Simulation summary

## EuF6Na2 in Amm2, No. 38
r2SCAN results
magnetization: 0.53 T

## atacamite ClCu2H3O3
r2SCAN+U results
magnetization: 0.062 T

## CoO4PbRb2 in I-4, No. 82
r2SCAN+U results
magnetization: 0.24 T

## CeP2Pd2 in I4/mmm, No. 139
r2SCAN results
magnetization: 0.12 T
spin polarisation P(EF): 21 %
lab value: saturation moment per atom = 0.328 μB (ThCr2Si2-type tetragonal, single crystal, 2 K, SQUID magnetization)